First-principles data

When Ca2Pd2Ge [Fdd2] is calculated with r2SCAN+DMFT at 600 K with a fixed double counting, paramagnetic, the paramagnet's gap by DMFT is 0.0 eV, the largest instantaneous local moment along one axis by DMFT is 0.49 μB and the paramagnet's largest lasting local moment along one axis by DMFT is 0.00 μB.

When B19 MoIr [Pmma] (j: 0.0, double counting: fixed, bands: r2scan, kelvin: 600) is calculated with r2SCAN+DMFT at 600 K with J = 0 eV and a fixed double counting, paramagnetic, the paramagnet's gap by DMFT is 0.0 eV, the mass enhancement by DMFT is 1.06, the electronic heat capacity coefficient γ by DMFT, per formula unit is 3.2 mJ/(mol K²), the paramagnet's largest lasting local moment along one axis by DMFT is 0.03 μB and the largest instantaneous local moment along one axis by DMFT is 1.62 μB. Experiment gives MoIr (Pmma) a band gap of 0 eV (a metal, no gap).

We ran PBEsol+DMFT at 600 K with a fixed double counting, paramagnetic on Ti3TaC4 [Pm-3m] and found that its paramagnet's gap by DMFT is 0.0 eV, its mass enhancement by DMFT is 1.10, its electronic heat capacity coefficient γ by DMFT, per formula unit is 4.7 mJ/(mol K²), its instantaneous local moment by DMFT is 1.496 μB and its lasting local moment by DMFT is 0.00 μB.

When Heusler Co2MnGa [Fm-3m] (j: 0.38, double counting: fixed, bands: pbesol, kelvin: 600) is calculated with PBEsol+DMFT at 600 K with J = 0.38 eV and a fixed double counting, paramagnetic, the paramagnet's gap by DMFT is 0.0 eV, the paramagnet's largest lasting local moment along one axis by DMFT is 2.23 μB and the largest instantaneous local moment along one axis by DMFT is 2.68 μB. In experiments on Co2MnGa (Fm-3m), the band gap is 0 eV (a metal, no gap).

When Ti10Al3Sb3 [P-62m] is calculated with PBEsol+DMFT at 600 K with a fixed double counting, paramagnetic, the paramagnet's gap by DMFT is 0.0 eV, the mass enhancement by DMFT is 1.27, the electronic heat capacity coefficient γ by DMFT, per formula unit is 36.4 mJ/(mol K²), the largest instantaneous local moment along one axis by DMFT is 1.69 μB and the paramagnet's largest lasting local moment along one axis by DMFT is 0.22 μB.

We ran r2SCAN+DMFT at 600 K with no U on the anions and a fixed double counting, paramagnetic on LaCoSb2 [P4/nmm] (double counting: fixed, bands: r2scan, kelvin: 600) and found that its paramagnet's gap by DMFT is 0.0 eV and its largest instantaneous local moment along one axis by DMFT is 1.494 μB.

When B2 CoGa [Pm-3m] (double counting: fixed, bands: r2scan, kelvin: 600) is calculated with r2SCAN+DMFT at 600 K with a fixed double counting, paramagnetic, the paramagnet's gap by DMFT is 0.0 eV, the lasting local moment by DMFT is 0.21 μB and the instantaneous local moment by DMFT is 1.379 μB.

We ran PBEsol+DMFT at 600 K with a fixed double counting, paramagnetic on LaNiSi2 [Cmcm] and found that its paramagnet's gap by DMFT is 0.0 eV, its mass enhancement by DMFT is 1.08, its electronic heat capacity coefficient γ by DMFT, per formula unit is 4.7 mJ/(mol K²), its largest instantaneous local moment along one axis by DMFT is 0.99 μB and its paramagnet's largest lasting local moment along one axis by DMFT is 0.00 μB.

When Sm2RhGe2 [C2/m] is calculated with PBEsol+DMFT at 600 K with a fixed double counting, paramagnetic (remark: 4f levels left out; 4f moments left out), the paramagnet's gap by DMFT is 0.0 eV, the mass enhancement by DMFT is 1.03, the electronic heat capacity coefficient γ by DMFT, per formula unit is 5.9 mJ/(mol K²), the instantaneous local moment by DMFT is 1.206 μB and the lasting local moment by DMFT is 0.04 μB.

We ran r2SCAN+DMFT at 600 K with a fixed double counting, paramagnetic on CaNi2GeAs [I4mm] and found that its paramagnet's gap by DMFT is 0.0 eV, its mass enhancement by DMFT is 1.25, its electronic heat capacity coefficient γ by DMFT, per formula unit is 8.3 mJ/(mol K²), its largest instantaneous local moment along one axis by DMFT is 0.97 μB and its paramagnet's largest lasting local moment along one axis by DMFT is 0.08 μB.

We ran PBEsol+DMFT at 600 K with a fixed double counting, paramagnetic on Hf2VC3 [Immm] and found that its paramagnet's gap by DMFT is 0.0 eV, its mass enhancement by DMFT is 1.17, its electronic heat capacity coefficient γ by DMFT, per formula unit is 6.3 mJ/(mol K²), its largest instantaneous local moment along one axis by DMFT is 1.75 μB and its paramagnet's largest lasting local moment along one axis by DMFT is 0.19 μB.

When V5GaC2 [Immm] is calculated with r2SCAN+DMFT at 600 K with a fixed double counting, paramagnetic, the paramagnet's gap by DMFT is 0.0 eV, the mass enhancement by DMFT is 1.21, the electronic heat capacity coefficient γ by DMFT, per formula unit is 8.0 mJ/(mol K²), the largest instantaneous local moment along one axis by DMFT is 1.77 μB and the paramagnet's largest lasting local moment along one axis by DMFT is 0.09 μB.

We ran PBEsol+DMFT at 600 K with a fixed double counting, paramagnetic on LaNi5P3 [Cmcm] and found that its paramagnet's gap by DMFT is 0.0 eV, its mass enhancement by DMFT is 1.27, its electronic heat capacity coefficient γ by DMFT, per formula unit is 19.3 mJ/(mol K²), its largest instantaneous local moment along one axis by DMFT is 1.00 μB and its paramagnet's largest lasting local moment along one axis by DMFT is 0.10 μB.

We ran PBEsol+DMFT at 600 K with U = 5.6 eV, J = 0.1 eV and a fixed double counting, paramagnetic on Fe5Co6Si [Immm] (u: 5.6, j: 0.1, double counting: fixed, bands: pbesol, kelvin: 600) and found that its paramagnet's gap by DMFT is 0.0 eV, its mass enhancement by DMFT is 1.60, its electronic heat capacity coefficient γ by DMFT, per formula unit is 176.9 mJ/(mol K²), its paramagnet's largest lasting local moment along one axis by DMFT is 0.54 μB and its largest instantaneous local moment along one axis by DMFT is 1.59 μB.

We ran r2SCAN+DMFT at 600 K with a fixed double counting, paramagnetic on Mn2PdB [Cmcm] (double counting: fixed, bands: r2scan, kelvin: 600) and found that its paramagnet's gap by DMFT is 0.0 eV, its paramagnet's largest lasting local moment along one axis by DMFT is 1.10 μB and its largest instantaneous local moment along one axis by DMFT is 2.28 μB.

When VMn2B4 [Immm] (j: 0.4, double counting: fixed, bands: pbesol, kelvin: 600) is calculated with PBEsol+DMFT at 600 K with J = 0.4 eV and a fixed double counting, paramagnetic, the paramagnet's gap by DMFT is 0.0 eV, the mass enhancement by DMFT is 1.75, the electronic heat capacity coefficient γ by DMFT, per formula unit is 36.5 mJ/(mol K²), the paramagnet's largest lasting local moment along one axis by DMFT is 0.71 μB and the largest instantaneous local moment along one axis by DMFT is 1.87 μB.

When WAl [P4/nmm] is calculated with PBEsol+DMFT at 600 K with a fixed double counting, paramagnetic, the paramagnet's gap by DMFT is 0.0 eV, the mass enhancement by DMFT is 1.07, the electronic heat capacity coefficient γ by DMFT, per formula unit is 2.2 mJ/(mol K²), the instantaneous local moment by DMFT is 1.704 μB and the lasting local moment by DMFT is 0.00 μB.

When Ag2Nb3TeS6 [Amm2] is calculated with PBEsol+DMFT at 600 K with a fixed double counting, paramagnetic, the paramagnet's gap by DMFT is 0.0 eV, the mass enhancement by DMFT is 1.10, the electronic heat capacity coefficient γ by DMFT, per formula unit is 10.7 mJ/(mol K²), the instantaneous local moment by DMFT is 1.677 μB and the lasting local moment by DMFT is 0.13 μB.

When TiPtAl [P63/mmc] is calculated with PBEsol+DMFT at 600 K with a fixed double counting, paramagnetic, the paramagnet's gap by DMFT is 0.0 eV, the mass enhancement by DMFT is 1.25, the electronic heat capacity coefficient γ by DMFT, per formula unit is 6.5 mJ/(mol K²), the instantaneous local moment by DMFT is 1.628 μB and the lasting local moment by DMFT is 0.27 μB.

We ran PBEsol+DMFT at 600 K with a fixed double counting, paramagnetic on Ti3W2MoB4 [Amm2] (double counting: fixed, bands: pbesol, kelvin: 600) and found that its paramagnet's gap by DMFT is 0.0 eV, its mass enhancement by DMFT is 1.06, its electronic heat capacity coefficient γ by DMFT, per formula unit is 6.7 mJ/(mol K²), its lasting local moment by DMFT is 0.06 μB and its instantaneous local moment by DMFT is 1.717 μB.

We ran PBEsol+DMFT at 600 K with a fixed double counting, paramagnetic on MnFe6Co5 [Cmmm] and found that its paramagnet's gap by DMFT is 0.0 eV, its largest instantaneous local moment along one axis by DMFT is 3.10 μB and its paramagnet's largest lasting local moment along one axis by DMFT is 2.60 μB.

When Nb3AlC [Cmcm] is calculated with PBEsol+DMFT at 600 K with a fixed double counting, paramagnetic, the paramagnet's gap by DMFT is 0.0 eV, the mass enhancement by DMFT is 1.09, the electronic heat capacity coefficient γ by DMFT, per formula unit is 5.5 mJ/(mol K²), the instantaneous local moment by DMFT is 1.713 μB and the lasting local moment by DMFT is 0.09 μB.

When cubic perovskite BaNbO3 [Pm-3m] (double counting: following, bands: pbesol, kelvin: 600) is calculated with PBEsol+DMFT at 600 K with no U on the anions, paramagnetic, the paramagnet's gap by DMFT is 0.0 eV, the mass enhancement by DMFT is 1.15, the electronic heat capacity coefficient γ by DMFT, per formula unit is 3.3 mJ/(mol K²), the paramagnet's largest lasting local moment along one axis by DMFT is 0.13 μB and the largest instantaneous local moment along one axis by DMFT is 1.554 μB.

When Fe5Co4Ge [C2/m] is calculated with PBEsol+DMFT at 600 K with a fixed double counting, paramagnetic, the paramagnet's gap by DMFT is 0.0 eV, the largest instantaneous local moment along one axis by DMFT is 2.70 μB and the paramagnet's largest lasting local moment along one axis by DMFT is 2.46 μB.